Simulation summary

compound, symmetry, system, functional, remark, result, experiment
Hf₂TiRu₃Al₆, Imm2, -, PET-MAD-S 1.6 (machine-learned potential), -, "modulus of rigidity (Hill average) 51.34 GPa; Young's modulus (Voigt–Reuss–Hill average) 139.3 GPa; maximum zone-centre phonon frequency ω_max of the modelled cell 378.4 cm^-1; E_mix (ref. TiRuAl₂ and HfRuAl₂, both F4̄3m) -4.709 meV/atom; Poisson's ratio (Voigt–Reuss–Hill average) 0.356; aggregate compressional wave velocity VP 5.412 km/s", -
Cu₃SbTeS₃, R3m, -, r2SCAN, -, "electronic DOS in a window of about ±0.4 eV centered on the Fermi energy 0.402 states/eV per atom; maximum zone-centre phonon frequency ω_max of the modelled cell 277.8 cm^-1; E_mix (ref. Cu₃SbS₄ and Cu₃SbTe₄, both P4̄3m) 37.88 meV/atom", -
LiCd2GaS4, I-42m, "+3% biaxial strain in the (001) plane, other dimensions held", SCAN, -, calculated VBM–CBM gap 2.24 eV, -
In₂Al₂PAs₃, P3m1, -, PBEsol, -, formation enthalpy -0.30 eV atom⁻¹, -
SrYZn2Ga2, P-3m1, -, PBEsol, -, formation enthalpy -0.52 eV atom⁻¹, -
Cs2CaCdBr6, Fm-3m, -, r2SCAN, -, formation enthalpy -1.97 eV atom⁻¹, -
MgZnTl₂F₆, Fm3̄m, -, r2SCAN, -, "maximum zone-centre phonon frequency ω_max of the modelled cell 463.4 cm^-1; E_mix (ref. MgTlF₃ and ZnTlF₃, both Pm3̄m) 1.072 meV/atom", -
MnFeB2, Amm2, +4.5% biaxial strain in the (001) plane, MACE-MPA-0 (machine-learned potential), -, elastic strain energy 36.21 meV/atom; average of the two in-plane principal stresses (tension taken as positive) 14.98 GPa, -
lutetium oxysulfide, P6₃/mmc, -, PBEsol, -, bulk modulus B0 136 GPa, -
Ru₂CuPtO₈, Immm, -0.5% biaxial strain in the (100) plane, PBEsol, -, frequency of the lowest Γ-point optical mode (negative values denote imaginary frequencies) 56.84 cm^-1, -
Cu₂CdSiS₄, Pc, -, r2SCAN+rVV10, -, cell volume per atom 18.9 Å3/atom, Cu2CdSiS4 (Pmn21): volume 19.24 Å³/atom (diffraction)
lithium metazirconate, Cmmm, -, r2SCAN, without LO-TO splitting, top zone-centre optical mode 643 cm^-1, -